{"compound": "Hf2ZrIr6Pt3", "space_group": "C2/m, #12", "system": "+0.75% biaxial strain in the (001) plane", "method": "HSE06 hybrid DFT", "electronic density of states near the Fermi level (within about 0.4 eV) [states/eV per atom]": 0.330, "strain energy per atom [meV/atom]": 3.461, "average in-plane stress (tensile positive) [GPa]": 4.664}
{"compound": "Zr3Nb3SiAs2", "space_group": "P-62m, #189", "method": "DFT (PBEsol)", "frequency of the lowest Γ-point optical mode (negative values denote imaginary frequencies) [cm-1]": -59.81}
{"compound": "GaAl2B2N5", "space_group": "Cm, #8", "method": "PET-MAD-S 1.6 (machine-learned potential)", "E_form [eV atom⁻¹]": -1.1}
{"compound": "MgGa2SiSb4", "space_group": "I-42m", "method": "PET-OMat-S+D3(BJ) (machine-learned potential)", "elastic constant C44 [GPa]": 33.52, "Poisson's ratio (Hill)": 0.276, "polycrystalline P-wave velocity [km s⁻¹]": 4.134, "S-wave velocity of the polycrystalline material [km s⁻¹]": 2.299, "Debye temperature from elastic constants [K]": 247.2}
{"compound": "MgSbO2F", "space_group": "P21/m", "system": "+1% uniaxial strain along [001]", "method": "HSE06 hybrid DFT", "theoretical Eg (direct) [eV]": 4.849}
{"compound": "ordered Ba0.25Sr0.75O", "space_group": "Pm-3m, #221", "system": "-1% biaxial strain in the (001) plane", "method": "HSE06 hybrid DFT", "theoretical energy gap [eV]": 3.8}
{"compound": "Hg4SSeTe2", "space_group": "P3m1", "method": "DFT (PBEsol)", "polycrystalline shear modulus in the Voigt-Reuss-Hill approximation [GPa]": 13.45, "Young's modulus (Voigt–Reuss–Hill average) [GPa]": 36.80, "elastic constant C11 [GPa]": 65.21, "elastic constant C12 [GPa]": 39.98, "elastic constant C13 [GPa]": 33.19, "elastic constant C33 [GPa]": 75.69}
{"compound": "Sr2OsRuFe2Si4", "space_group": "C222, #21", "method": "HSE06 hybrid DFT", "remark": "not the ground state", "cell volume per atom [A^3/atom]": 18}
{"compound": "beta-zirconium(IV) molybdate", "system": "+2% uniaxial strain along [100]", "method": "DFT (PBEsol)", "ε(0)": 14}
{"compound": "ordered In0.5Ga0.25Al0.25As0.25Sb0.75", "space_group": "Cm, #8", "method": "HSE06 hybrid DFT", "theoretical energy gap [eV]": 0.7}
{"compound": "cubic BAs", "space_group": "F-43m", "system": "-1.5% uniaxial strain along [001]", "method": "HSE06 hybrid DFT", "remark": "without LO-TO splitting", "maximum zone-center phonon frequency (no LO-TO splitting) [cm-1]": 724, "measured": "unstrained BAs (zinc blende, F-43m): highest zone-centre phonon = 698 cm⁻¹ (single crystal, 294 K, Raman spectroscopy)"}
{"compound": "In2SSe2", "space_group": "Imm2", "method": "HLE17", "electron band mass [m₀]": 0.23}
{"compound": "HgZnSSe", "space_group": "P3m1", "system": "+3% biaxial strain in the (0001) plane", "method": "r2SCAN meta-GGA", "ε⊥ (normal to the (0001) plane) [%]": -2.044}
{"compound": "rock-salt InN", "space_group": "Fm-3m", "system": "+1% uniaxial strain along [111], other dimensions held", "method": "TM", "electronic density of states near the Fermi level (within about 0.2 eV) [states/eV per atom]": 0.026, "strain energy per atom [meV/atom]": 1.238, "applied uniaxial stress (σ > 0 for tension) [GPa]": 3.245}
{"compound": "KLaIn2I5Cl", "space_group": "P1, #1", "method": "r2SCAN meta-GGA", "theoretical energy gap [eV]": 2.8}
{"compound": "Mg3Hf3NiPd5", "space_group": "Cmm2, #35", "system": "at 4 GPa", "method": "r2SCAN meta-GGA", "remark": "without LO-TO splitting", "maximum zone-center phonon frequency (no LO-TO splitting) [cm-1]": 287}